Compound	Space group	Case	expt.	Method	Remark	Theoretical minimum vertical band gap [eV]
Nb$_2$O$_5$	P2$_1$/m, No. 11	-	Nb2O5 (orthorhombic, Pbam): band gap 3.5 eV	HSE06@PBE	-	4.917
(110) CdTe surface	-	13.6 Å film	bulk CdTe (F-43m): band gap 1.4 eV (298 K, direct)	HSE06@PBE	-	2.017
ZrSn3S8	C2/m	-	-	PBE0@PBE	-	2.554
(11$\bar{2}$0) Al$_2$In$_3$AsSb$_4$ surface	R3m, No. 160	8.9 Å film	-	PBE+D3(BJ)	-	1.135
SnGeSe2	Pmc21	sheet, 1 layer	-	PBE0@PBE	-	2.179
Zn2PI	R3m	-	-	GGA-PBEsol	-	0.785
MoSSe	C2/m, No. 12	2D form, 1 layer	-	PBE+D3(BJ)	-	1.649
(100) Al$_5$P$_2$As$_3$ surface	I$\bar{4}$m2, No. 119	5.9 Å film	-	HSE	-	1.157
(010) RbKCs$_2$S$_6$ surface	Cm, No. 8	11.4 Å film	-	HSE06@PBE	-	2.534
AgBaAs	P6$_3$/mmc, No. 194	-	-	WC	doubtful: the gap is so narrow that the bands may be crossed or inverted	0.027
(110) cubic BaCl$_2$ surface	-	10.3 Å film	-	PBEsol+D3(BJ)	-	5.420
(010) orthorhombic MgGeN$_2$ surface	-	13.2 Å film	MgGeN2 (Pna21): band gap 4.28 eV (film, optical transmittance)	GGA-PBEsol	-	2.237
α-PbO2-type SnO2	Pbcn	(001) surface, 10.5 Å film	SnO2 (Pbcn): band gap 3.74 eV (film, optical transmission)	HSE06@PBE	-	2.094
(001) SnPtSe surface	P2$_1$3, No. 198	9.5 Å film	-	GGA-PBE	-	0.502
BN	Fmm2, No. 42	2D form, 4 layers	BN (hexagonal (layered), P63/mmc): smallest direct gap 6.42 eV (film, 300 K, photocurrent excitation spectroscopy)	HSE06@PBE	-	5.396
tetragonal TlInTe2	I4/mcm	-	-	r²SCAN	-	1.088